First-principles data

[PBEsol] ZrTi3Si3Ge [Pm, #6], -0.75% biaxial strain parallel to (010): longest distance from Si to its first shell of neighbours = 2.821 Å, strain normal to the (010) plane = 0.566 %
[PBEsol] Ge2STe [Cm, #8], under 2 GPa: volume = 22.0 Å³/atom
[GFN1-xTB (tight binding)] W2SSe3 [P-3m1, #164]: volume = 18.4 Å³/atom
[PBEsol] LaTaO4 [C2/c]: density = 7.851 g/cm³, mean distance to the nearest neighbour = 1.985 Å, lattice constant a = 7.178 Å, lattice constant b = 11.38 Å, lattice constant c = 5.121 Å, β of the conventional cell = 129.0 °
[PBE+D3(BJ)] CuBr2 [P4/mmm, #123]: formation energy = -0.19 eV/atom; vs experimental value: CuBr2 (C2/m): formation enthalpy = -141.9 kJ/mol (298 K)
[r2SCAN] Fe3Co2Pd [P-3m1]: density of states within about 0.2 eV of the Fermi level = 0.956 states/eV per atom, spin polarisation near the Fermi level = -71.87 %, largest spin moment on one atom = 3.075 μB
[PBE] LiScO2 [P-6m2, #187]: lowest optical phonon at the zone centre (negative if imaginary) = 255.0 cm⁻¹, mean electronic relative permittivity = 3.941, long-wavelength refractive index (mean over directions) = 1.985, birefringence (extraordinary less ordinary index) = 0.240
[optB86b-vdW] Hf2CN [Pm]: density of states within about 0.4 eV of the Fermi level = 0.221 states/eV per atom
[PBE] GeSi3 [C2/m], -1.5% uniaxial strain along [100]: lattice constant a = 12.80 Å, lattice constant b = 3.928 Å, lattice constant c = 6.803 Å, density = 3.092 g/cm³, mean distance to the nearest neighbour = 2.373 Å, shortest distance from Ge to its first shell of neighbours = 2.405 Å
[PBEsol] ZrNb2N3 [P-3m1, #164], under 4 GPa: density of states within about 0.2 eV of the Fermi level = 0.397 states/eV per atom
[revTPSS] MoO3, sheet, in-plane strain: +2.4%, biaxial: calculated smallest direct gap = 3.190 eV
[r2SCAN] ZnCdGeSiO6 [R3, #146], uniaxial [0001] strain of +2% (remark: doubtful): hole mass (harmonic mean over directions) = 2.359 m_e
[MACE-MPA-0 (machine-learned potential)] bcc Ta: shear modulus (Hill average) = 34.28 GPa, Young's modulus (Hill average) = 97.35 GPa, elastic constant C11 = 240.6 GPa, elastic constant C12 = 184.0 GPa, elastic constant C44 = 38.96 GPa, Poisson's ratio (Hill average) = 0.420; vs experimental value: shear modulus = 68.6 GPa (bcc), Young's modulus = 186 GPa (body-centered cubic, 298 K), C11 = 261 GPa (bcc, single crystal, 300 K, adiabatic), C12 = 161.1 GPa (bcc, single crystal, 300 K), C44 = 81.82 GPa (single crystal, 300 K), Poisson's ratio = 0.34 (polycrystal, 295 K)
[PBE] TiMoN2 [P63/mmc], -1% biaxial strain in the (0001) plane: strain normal to the (0001) plane = 0.407 %
[RPBE] ZrTa3Si4 [Pmm2, #25], under 6 GPa: density of states within about 0.2 eV of the Fermi level = 0.402 states/eV per atom
[PET-OMAD-S (machine-learned potential)] TaO2F [P4/mmm, #123], uniaxial [110] strain of -1.5%: energy relative to the unstrained cell = 2.158 meV/atom, uniaxial stress, positive in tension = -3.086 GPa